compound, space group, case, method, remark, result, measured
VFeCoGa, "F-43m, #216", "+1.6% uniaxial strain along [001], other dimensions held", MS1, -, "N(E) within ~0.2 eV of EF 0.489 states/eV per atom; Fermi-surface average of vF 2.082 10⁵ m/s; spin polarisation near the Fermi level 98.95 %; largest single-site spin moment (m_max) 0.821 μB; strain energy per atom 1.972 meV/atom; σ (uniaxial, tension positive) 3.632 GPa", -
NiRu7, "P-6m2, #187", "-1.5% biaxial strain in the (10-10) plane, other dimensions held", DFT (PBEsol), -, "N(E) within ~0.2 eV of EF 1.060 states/eV per atom; strain energy per atom 15.84 meV/atom; average in-plane normal stress (+ tensile, − compressive) -13.10 GPa", -
BaInSn4, "Immm, #71", -, DFT-LDA, -, N(E) within ~0.2 eV of EF 0.390 states/eV per atom, -
MgZnPt6, Fm-3m, -, r²SCAN+SOC, -, N(E) within ~0.2 eV of EF 0.867 states/eV per atom, -
MnFe3N4, "P-43m, #215", -, PBEsol+SOC, -, N(E) within ~0.2 eV of EF 0.712 states/eV per atom; largest single-site spin moment (m_max) 1.512 μB; largest orbital moment magnitude on any atom 0.006 μB, -
LaNiAs, P63/mmc, on the lattice of LaNiSb, rMS-RPBEl, -, N(E) within ~0.2 eV of EF 0.402 states/eV per atom; largest single-site spin moment (m_max) 0.000 μB, -
Ag2AuSn, "P3m1, #156", on the lattice of Ag2CuSn, DFT-LDA, -, N(E) within ~0.2 eV of EF 0.309 states/eV per atom, -
WAl8, "I4/mmm, #139", -, HSE06 hybrid DFT, -, N(E) within ~0.2 eV of EF 0.421 states/eV per atom, -
scandium monotelluride, "P6_3/mmc, #194", "+1.5% biaxial strain in the (10-10) plane, other dimensions held", r2SCAN meta-GGA, -, "N(E) within ~0.2 eV of EF 0.633 states/eV per atom; strain energy per atom 5.399 meV/atom; average in-plane normal stress (+ tensile, − compressive) 2.193 GPa", -
CoPt2Cu2, "P-3m1, #164", -, r2SCAN meta-GGA, -, N(E) within ~0.2 eV of EF 0.665 states/eV per atom; spin polarisation near the Fermi level -48.08 %; largest single-site spin moment (m_max) 2.077 μB, -
Rh2RuAl4, "R3m, #160", +1% biaxial strain in the (0001) plane, MVS, "doubtful: the average over energy may be far from the value at the Fermi level itself, and can even change the other way", N(E) within ~0.2 eV of EF 0.618 states/eV per atom, -
CoGaAl2, "Cmcm, #63", -3% biaxial strain in the (010) plane, r2SCAN meta-GGA, -, "N(E) within ~0.2 eV of EF 0.306 states/eV per atom; strain energy per atom 16.37 meV/atom; average in-plane normal stress (+ tensile, − compressive) -6.736 GPa", -
Ga4Sb3N, "Pm-3m, #221", -, LAK, doubtful, N(E) within ~0.2 eV of EF 0.596 states/eV per atom, -
NiPd4In, "Cmmm, #65", -, DFT (PBEsol), -, N(E) within ~0.2 eV of EF 0.942 states/eV per atom; spin polarisation near the Fermi level -37.95 %; G_VRH 57.57 GPa; VRH-averaged elastic modulus E 156.3 GPa; largest single-site spin moment (m_max) 0.436 μB; isotropic Poisson ratio (VRH) 0.358, -
Pt5CuP, "P4/mmm, #123", -, PBEsol+SOC, -, N(E) within ~0.2 eV of EF 0.759 states/eV per atom, -
Ni5PtSi3, "Amm2, #38", -, DFT (PBEsol), doubtful: it relaxed to a cell whose proportions differ from the given one's by over 8%, N(E) within ~0.2 eV of EF 0.270 states/eV per atom, -
Ce2O2Cl5, "Cmmm, #65", -, HSE06 hybrid DFT, -, N(E) within ~0.2 eV of EF 0.461 states/eV per atom, -
W2Ru5Ni, "Amm2, #38", -, HSE06 hybrid DFT, -, N(E) within ~0.2 eV of EF 0.399 states/eV per atom, -
TaAl8, "I4/mmm, #139", -, MS2, -, N(E) within ~0.2 eV of EF 0.564 states/eV per atom, -
RePt6Zn, "P4/mmm, #123", -, SCAN, -, N(E) within ~0.2 eV of EF 0.706 states/eV per atom, -
SrPtSn3, I4mm, -, DFT (PBEsol), -, N(E) within ~0.2 eV of EF 0.330 states/eV per atom; G_VRH 16.50 GPa; VRH-averaged elastic modulus E 45.64 GPa; C11 86.85 GPa; C12 49.24 GPa; C13 55.57 GPa, -
Pt7Cu, "Fm-3m, #225", -, WC, -, N(E) within ~0.2 eV of EF 1.218 states/eV per atom, -
RePd2Co, I4/mmm, on the lattice of MnPd2Co, r2SCAN meta-GGA, -, N(E) within ~0.2 eV of EF 1.039 states/eV per atom; Fermi-surface average of vF 2.753 10⁵ m/s; spin polarisation near the Fermi level 1.64 %; largest single-site spin moment (m_max) 2.000 μB, -
Mo4N3, "C2/m, #12", -, BEEF-vdW, -, N(E) within ~0.2 eV of EF 0.389 states/eV per atom, -
CePt4In, "F-43m, #216", +2% biaxial strain in the (001) plane, HSE06 hybrid DFT, -, "N(E) within ~0.2 eV of EF 0.553 states/eV per atom; strain energy per atom 10.31 meV/atom; average in-plane normal stress (+ tensile, − compressive) 4.282 GPa", -
Zr2VCr2N5, "R3m, #160", on the lattice of Ti2VCr2N5, r2SCAN meta-GGA, doubtful, N(E) within ~0.2 eV of EF 0.357 states/eV per atom; spin polarisation near the Fermi level -50.08 %; largest single-site spin moment (m_max) 2.385 μB, -
Co7Ni2, "P-31m, #162", -, r²SCAN+rVV10, -, N(E) within ~0.2 eV of EF 0.886 states/eV per atom; spin polarisation near the Fermi level -70.90 %; largest single-site spin moment (m_max) 2.003 μB, -
Fe6Co, "R-3m, #166", at 4.5 GPa, rVV10, -, N(E) within ~0.2 eV of EF 0.880 states/eV per atom; spin polarisation near the Fermi level 36.89 %; largest single-site spin moment (m_max) 2.491 μB; MAE (positive for easy axis) 0.003 meV/atom; magneto-crystalline anisotropy energy (MAE) per volume (positive values favour an easy axis) 0.045 MJ/m³; orbital part of the moment on the most strongly magnetic element 0.047 μB, -
Pd3Co, "P6_3/mmc, #194", -, LAK, -, N(E) within ~0.2 eV of EF 1.006 states/eV per atom; spin polarisation near the Fermi level -80.81 %; largest single-site spin moment (m_max) 2.356 μB, "Pd3Co (alloy, Fm-3m): ordered moment 2 μB (for Co, neutron diffuse scattering)"
ZrPtGa, P-62m, on the lattice of ZrFeGa, DFT (PBEsol), -, N(E) within ~0.2 eV of EF 0.287 states/eV per atom, -
ZrCu3S4, "P-43m, #215", on the lattice of ZrAg3S4, DFT-LDA, -, N(E) within ~0.2 eV of EF 1.086 states/eV per atom, -
Y4PdPtAl2, "Pmm2, #25", -, r²SCAN-L, -, N(E) within ~0.2 eV of EF 0.955 states/eV per atom, -